Fe$_{5}$Si$_{7}$ (I4mm), -2% biaxial strain parallel to (001) | SevenNet-l3i5 (machine-learned potential) | cell volume per atom 12 A^3/atom
MgMnSe$_{2}$ (P4/mmm) | r²SCAN (remark: not the ground state) | cell volume per atom 20 A^3/atom
Ba$_{2}$Nb$_{5}$O$_{9}$ (P4/mmm), +1.5% biaxial strain parallel to (100) | r2SCAN+D3(BJ)+SOC | cell volume per atom 14 A^3/atom [expt.: unstrained Ba2Nb5O9 (P4/mmm): volume 13.29 Å³/atom (diffraction)]
Sr$_{2}$FeWSe$_{6}$ (Fm$\bar{3}$m) | GGA-PBEsol | cell volume per atom 24 A^3/atom